DFT results

r²SCAN gives CrRe2IrPd2 (Ima2, no. 46) a volume per atom of 15 Å3/atom.
r2SCAN+rVV10 gives La2Sn2O5 (Pnma, no. 62) a volume per atom of 17 Å3/atom.
r²SCAN predicts that Cu2RuO4 (Imma) has a volume per atom of 11 Å3/atom.
r2SCAN+U+rVV10 predicts that zinc-blende CoO has a volume per atom of 12 Å3/atom. Measurements on CoO (Fm-3m) find a volume of 9.65 Å³/atom (diffraction).
r²SCAN gives LaSi2N3 (Pnma, no. 62) (spin-paired calculation) a volume per atom of 14 Å3/atom.
r2SCAN+rVV10 gives CaTm4OsTe4 (I4/m, no. 87) a volume per atom of 28 Å3/atom.
r2SCAN+U gives MgMn2MoO6 (P1, no. 1) a volume per atom of 11 Å3/atom.
r²SCAN gives TaSn (Pmmm, no. 47) a volume per atom of 20 Å3/atom.
r2SCAN+rVV10 predicts that NiCdZn (Imma, no. 74) has a volume per atom of 14 Å3/atom.
r2SCAN+rVV10 gives Lu2In3P5 (R3m) a volume per atom of 24 Å3/atom.
r2SCAN+rVV10 predicts that Mn5AgAs2 (Pmmn) has a volume per atom of 16 Å3/atom.
r²SCAN gives AcFeO3 (Imma, no. 74) a volume per atom of 13 Å3/atom.
r2SCAN+D4 predicts that ZnSiSb2 (R3m) has a volume per atom of 27 Å3/atom.
r²SCAN predicts that NiAs-type RhBi (P63/mmc, no. 194) has a volume per atom of 21 Å3/atom. As measured, it has a volume of 20.55 Å³/atom (diffraction).
r²SCAN predicts that GaTi2SiN5 (P21/c, no. 14) has a volume per atom of 11 Å3/atom.
r2SCAN+rVV10 predicts that Fe2PdS4 (P2/c, no. 13) has a volume per atom of 21 Å3/atom.
r²SCAN gives VWN3 (P21/c, no. 14) a volume per atom of 10 Å3/atom.
r²SCAN predicts that CoNi2Ge2 (Pmma) has a volume per atom of 12 Å3/atom.
r²SCAN gives Cr4B (P-4m2) a volume per atom of 11 Å3/atom.
GGA-PBEsol predicts that Sc2WCoOs4B2 (P4/mbm) has a volume per atom of 13 Å3/atom.
r2SCAN+rVV10 gives Pd3InAs3 (Pca21) a volume per atom of 18 Å3/atom.
r2SCAN+rVV10 predicts that ZrSn2Se6 (P21/m, no. 11) has a volume per atom of 27 Å3/atom.
r²SCAN predicts that Na10Ni7Al12O36 (C2, no. 5) has a volume per atom of 10 Å3/atom.
r2SCAN+rVV10 predicts that Sr2SnWO6 (P-1, no. 2) has a volume per atom of 15 Å3/atom.